When zinc-blende gallium(III) nitride (+0.8% biaxial strain in the (001) plane) is calculated with GLLB-SC, the calculated energy gap is 2.87 eV. As measured, unstrained GaN (F-43m) has a band gap of 3.28 eV. We ran LDA on hexagonal In2PBr (P-6m2) (at 1 GPa) and found that its calculated energy gap is 0.26 eV. When trigonal Mo2S3Te (P3m1) (+1.5% uniaxial strain along [0001], other dimensions held) is calculated with LDA, the calculated energy gap is 0.31 eV. We ran GW (G₀W₀@PBE) on CdI2-type hafnium disulphide and found that its calculated energy gap is 1.84 eV. In experiments on it, the band gap is 1.96 eV.